Formula & Symmetry & Theory & Result & measured \\
\hline
rhombohedral Ge$_{3}$Si$_{3}$N$_{8}$ & #146 & MACE-MPA-0+D3(BJ) (machine-learned potential) & elastic constant C$_{44}$ 105.0 GPa & - \\
Ta2WMo3C3N3 & P31m & PET-OMat-S (machine-learned potential) & elastic constant C$_{44}$ 162.1 GPa; ω$_{max}$(Γ) of the simulation cell 690.9 cm⁻¹; Poisson's ratio (Hill) 0.288; longitudinal acoustic velocity (polycrystalline average) 6.720 km s⁻¹; transverse wave speed c$_{T}$ in a polycrystalline solid 3.665 km s⁻¹; Debye temperature (elastic) 557.3 K & - \\
rhombohedral GeSe & R3m & PBEsol & elastic constant C$_{44}$ 43.00 GPa; Poisson's ratio (Hill) 0.231; longitudinal acoustic velocity (polycrystalline average) 4.102 km s⁻¹; transverse wave speed c$_{T}$ in a polycrystalline solid 2.427 km s⁻¹; Debye temperature (elastic) 286.6 K & - \\
trigonal Bi$_{2}$Sb$_{4}$Te$_{9}$ & #164 & PET-OMAD-S+D3(BJ) (machine-learned potential) & elastic constant C$_{44}$ 38.64 GPa; Poisson's ratio (Hill) 0.308 & - \\
tetragonal In$_{4}$P$_{3}$Sb & #121 & PBE+D3(BJ) & elastic constant C$_{44}$ 36.22 GPa; Poisson's ratio (Hill) 0.295; empirical-model Hv 4.124 GPa; longitudinal acoustic velocity (polycrystalline average) 4.332 km s⁻¹; transverse wave speed c$_{T}$ in a polycrystalline solid 2.335 km s⁻¹; Debye temperature (elastic) 255.8 K & - \\
Zr2TiSiO8 & I-4m2 & MACE-MPA-0 (machine-learned potential) & elastic constant C$_{44}$ 53.68 GPa; Poisson's ratio (Hill) 0.337; longitudinal acoustic velocity (polycrystalline average) 8.082 km s⁻¹; transverse wave speed c$_{T}$ in a polycrystalline solid 4.012 km s⁻¹; Debye temperature (elastic) 584.4 K & - \\
rhombohedral InGaO$_{3}$ & #161 & SevenNet-0 (machine-learned potential) & elastic constant C$_{44}$ 49.15 GPa; Poisson's ratio (Hill) 0.328; longitudinal acoustic velocity (polycrystalline average) 5.877 km s⁻¹; transverse wave speed c$_{T}$ in a polycrystalline solid 2.972 km s⁻¹; Debye temperature (elastic) 439.2 K & - \\
MgZn4S5 & R3m & PET-OMat-S (machine-learned potential) & elastic constant C$_{44}$ 24.29 GPa & - \\
rhombohedral Cd$_{2}$GeSiO$_{6}$ & #146 & SevenNet-0+D3(BJ) (machine-learned potential) & elastic constant C$_{44}$ 30.66 GPa; ω$_{max}$(Γ) of the simulation cell 715.5 cm⁻¹; Poisson's ratio (Hill) 0.360; longitudinal acoustic velocity (polycrystalline average) 6.053 km s⁻¹; transverse wave speed c$_{T}$ in a polycrystalline solid 2.833 km s⁻¹; Debye temperature (elastic) 426.4 K & - \\
trigonal ZrNb$_{3}$Si$_{2}$C$_{6}$ & #156 & PET-OMat-S (machine-learned potential) & elastic constant C$_{44}$ 24.25 GPa; Poisson's ratio (Hill) 0.365 & - \\
trigonal Si$_{3}$GeSn$_{2}$ & #156 & PET-OMAD-S (machine-learned potential) & elastic constant C$_{44}$ 25.22 GPa & - \\
alpha-GeTe & R3m & PBEsol & elastic constant C$_{44}$ 42.55 GPa; Poisson's ratio (Hill) 0.185; longitudinal acoustic velocity (polycrystalline average) 3.713 km s⁻¹; transverse wave speed c$_{T}$ in a polycrystalline solid 2.308 km s⁻¹; Debye temperature (elastic) 255.0 K & Poisson's ratio 0.25 (rhombohedral, ceramic, 300 K, derived from ultrasonic sound velocities), longitudinal speed of sound 3.384 km/s (rhombohedral, ceramic, 300 K, ultrasonic flaw detector), transverse speed of sound 1.8 km/s (polycrystal, resonant ultrasound spectroscopy), Debye temperature 215.3 K (rhombohedral, ceramic, 300 K, from elastic constants, derived from ultrasonic sound velocities) \\